{"compound": "CeRu4P12", "space_group": "Im-3", "method": "vdW-DF2", "spin moment of Ce [μB]": 0.00}
{"compound": "Mn3Si", "space_group": "Fm-3m", "method": "OFR2", "lattice constant a [Å]": 5.589, "measured": "a = 5.722 Å (DO3)"}
{"compound": "Ba2InSe5Y", "space_group": "Cmc2_1", "method": "DFT-PBEsol", "formation energy [eV per atom]": -1.66}
{"compound": "monoclinic GeP", "method": "hybrid DFT (HSE06)", "remark": "it relaxed far from the starting structure", "lattice constant a [Å]": 17.117, "lattice constant b [Å]": 3.616, "lattice constant c [Å]": 9.912, "cell angle β [degrees]": 110.18, "measured": "a = 15.195, b = 3.634, c = 9.194 Å (single crystal, single-crystal X-ray diffraction, on the paper's own axes)"}
{"compound": "HoRh", "space_group": "Pm-3m", "method": "revTPSS", "volume [Å³ per atom]": 19.0, "measured": "volume = 19.26 Å³/atom (diffraction)"}
{"compound": "rhombohedral Sb2Te3", "space_group": "R-3m", "method": "optB88-vdW", "elastic constant C33 [GPa]": 28.6, "elastic constant C44 [GPa]": 19.4, "elastic constant C66 [GPa]": 25.3}
{"compound": "zinc blende GaP", "space_group": "F-43m", "method": "rev-vdW-DF2", "elastic constant C33 [GPa]": 126, "elastic constant C44 [GPa]": 64.7, "elastic constant C66 [GPa]": 64.7, "measured": "C44 = 70 GPa"}
{"compound": "AsKSe2", "space_group": "Cc", "method": "BLYP", "volume [Å³ per atom]": 37.9, "measured": "AsKSe2 (P1): volume = 30.79 Å³/atom (diffraction)"}
{"compound": "Rb5Li6B11O22", "space_group": "C2", "system": "on the r2SCAN structure", "method": "HISS", "calculated least direct gap [eV]": 7.11}
{"compound": "GdRu2", "space_group": "P6_3/mmc", "method": "DFT (r2SCAN)", "lattice constant a [Å]": 5.269, "lattice constant c [Å]": 8.993, "measured": "a = 5.276, c = 8.904 Å (MgZn2 type (C14))"}
{"compound": "La4FeSb2Se10", "space_group": "Pbcm", "method": "hybrid DFT (HSE06)", "calculated band gap [eV]": 1.84}
{"compound": "NaO5V2", "space_group": "Pmmn", "method": "revPBE", "calculated least direct gap [eV]": 0.76, "measured": "optical gap = 0.9 eV (single crystal, 300 K, ellipsometry)"}